Computed values

crystal; symmetry; case; method; calculated max. energy gap near E_F [eV]; calculated energy separation between the highest filled and lowest empty states [eV]; experiment
Zn7Se6Te; Imm2; neutral Se vacancy (site 3 of 3), 28-atom cell; HSE06; 1.977; 1.977; -
IrCs₃O₄; I4/mmm, No. 139; point defect N_O, on 1 of 16 sublattice sites; r²SCAN; 0.512; 0.512; -
orthorhombic magnesium germanium nitride; Pna2₁, No. 33; -; GW (G0W0 from r2SCAN); 4.399; 4.399; MgGeN2 (Pna21): band gap 4.28 eV (film, optical transmittance)
GaInSSe; C2/m, No. 12; point defect Inᵢ[0], 24 atoms per supercell; rVV10; 0.238; 0.000; -
Cd₂BeSeTe₂; I4̄m2, No. 119; point defect B_Be, on 1 of 5 sublattice sites; WC; 0.663; 0.000; -
AlSc₅N₆; P3̄m1, No. 164; -; r²SCAN; 0.487; 0.487; -
Al₃InAsSb₃; Pm, No. 6; point defect Si_Sb (next to 2 Al and 2 In), on 1 of 12 sublattice sites; LDA; 0.247; 0.000; -
SbBrCl3; P1; -; r2SCAN+D3(BJ); 1.989; 1.698; -
Al₃In₃P₄As₂; P3m1, No. 156; -; r2SCAN-L; 1.235; 1.235; -
InCd₂Sc₃O₈; Cm, No. 8; point defect Ga_Cd (site 2 of 2), 25% Ga-doped; r²SCAN; 2.338; 0.000; -
Sb2S2Se; C2/m; As substituting for S (3-fold site), 1 in 12; r2SCAN+D3(BJ); 0.956; 0.000; Sb2S2Se (alloy, Pnma): band gap 1.42 eV (film, optical transmission)
SiN₂; Pa3̄, No. 205; -; evGW0@r2SCAN; 7.264; 7.264; -
ZnN6; P1; In substituting for Zn, 1 in 4; r²SCAN; 1.542; 0.827; -
LaIn2BiSe4; P2/m; neutral Se vacancy (next to 2 Bi, 3 In and 1 La), 32-atom cell; PBEsol; 0.310; 0.310; -
Sc₄Y₂O₉; Cm, No. 8; -; HSE06; 5.313; 5.313; -
wolframite-type indium tantalate; -; point defect Sc_In, on 1 of 4 sublattice sites; GW (G0W0 from r2SCAN); 5.529; 5.529; -